* SmCsGeSe4 in P212121, No. 19: PBE0 (remark: 4f levels left out) theoretical minimum direct band gap 3.33 eV; vs experimental value: band gap = 2.2 eV
* matlockite-type BiOCl: hybrid DFT (HSE06) theoretical minimum direct band gap 4.27 eV; vs experimental value: smallest direct gap = 3.5 eV (298 K, optical absorption)
* CsOH in Cmc21: vdW-DF2 theoretical minimum direct band gap 3.36 eV
* SnZrS3 in Pnma, No. 62: BLYP (remark: it relaxed far from the starting structure) theoretical minimum direct band gap 1.41 eV; vs experimental value: band gap = 1.16 eV (powder, optical measurement)
* Ag2MoO4 in Fd-3m, on the r2SCAN structure: hybrid DFT (HSE06) theoretical minimum direct band gap 3.60 eV; vs experimental value: optical gap = 3.38 eV (the highest of five samples, the lowest being 3.30 eV, at an unstated temperature, by diffuse reflectance, on a powder)
* NbCuCs2Se4 in Fddd, No. 70, based on the r²SCAN-rVV10 crystal structure: hybrid DFT (HSE06) theoretical minimum direct band gap 2.91 eV
* Cs2AgInCl6 double perovskite in Fm-3m: HSE06+D3 theoretical minimum direct band gap 2.47 eV
* Ba3GeS5 in Pnma, No. 62, based on the r²SCAN-rVV10 crystal structure: HLE17 theoretical minimum direct band gap 2.41 eV; vs experimental value: band gap = 3.0 eV (orthorhombic, single crystal)